compound & symmetry & case & theory & remark & average volume per atom [Å³/atom] & lab value \\
\hline
Ti₄IrNi₃ & R-3m & -1.6% biaxial strain parallel to (0001) & SOGGA & - & 13.2 & - \\
C₂H₁₂B₂N₂ & P2₁/c & - & PET-OMAD-S+D3(BJ) (machine-learned potential) & - & 6.9 & volume 7.55 Å³/atom (100 K, diffraction) \\
Y₅AuIn₄ & P4/mmm & - & DFT (r2SCAN) & - & 25.8 & - \\
Li9NSe3 & Pm-3m & - & hybrid DFT (HSE06) & - & 14.1 & - \\
Cd2HgZnS4 & Cm & - & Stillinger-Weber (force field) & - & 23.6 & - \\
Nb4Ga2BC & P-3m1 & - & DFT (PBEsol) & - & 14.5 & - \\
ZrTaCSn & P6₃mc & - & DFT (PBEsol) & - & 16.3 & - \\
Al₂PSb & I-42d & uniaxial [100] strain of -2.4% & PET-OMat-S (machine-learned potential) & - & 24.8 & - \\
TaV₃Pt₄ & Pmm2 & - & PET-OMat-S (machine-learned potential) & - & 15.2 & - \\
Zr₃NbCN₃ & P4/mmm & - & DFT (PBEsol) & - & 11.6 & - \\
Ba₅YC₆ & C2/m & uniaxial [010] strain of -0.75% & DFT (PBEsol) & - & 22.3 & - \\
C10H6Se2 & P-1 & -1% biaxial strain in the (001) plane & r2SCAN+D3(BJ) & - & 11.4 & unstrained C10H6Se2 (P-1): volume 12.25 Å³/atom (298 K, diffraction) \\
Ag₄SbBi & F-43m & - & TM & - & 20.4 & - \\
SbGa₃N₄ & Cm & - & PET-OMat-S (machine-learned potential) & - & 16.0 & - \\
molybdenum hexafluoride & P-31m & - & HSE06+D3 & doubtful: two programs disagree under rev-vdW-DF2 & 15.2 & MoF6 (Pnma): volume 14.84 Å³/atom (diffraction) \\
IrCo₆Ni₅ & Cmmm & uniaxial [001] strain of +3% & DFT (PBEsol) & - & 10.9 & - \\
MoIr₂Co & Cmcm & +1.5% biaxial strain parallel to (001) & DFT (r2SCAN) & - & 13.7 & - \\
CuIn2BiSe2 & I-4m2 & - & PET-MAD-S 1.6 (machine-learned potential) & - & 28.7 & - \\
Hf3Zr3RuBi2 & P-62m & - & DFT (PBEsol) & - & 21.6 & - \\
C₂₆H₈Br₂F₁₄N₂O₄ & P-1 & - & rVV10 & - & 11.3 & volume 11.57 Å³/atom (100 K, diffraction) \\
trippkeite copper(II) metaarsenite & - & - & PET-OMat-S+D3(BJ) (machine-learned potential) & - & 15.0 & volume 14.65 Å³/atom (diffraction) \\
NiPd₃Au₂Sn₈ & Pm & - & DFT (PBEsol) & - & 21.1 & - \\
sulfur & C2/c & pressurized to 4 GPa & r2SCAN+D3(BJ) & - & 21.1 & S (Fddd) at ambient pressure: volume 25.32 Å³/atom (diffraction) \\
C₁₈H₁₆N₂O₄ & P-1 & pressurized to 4.5 GPa & rVV10 & - & 7.9 & C18H16N2O4 (P-1) at ambient pressure: volume 9.92 Å³/atom (293 K, diffraction) \\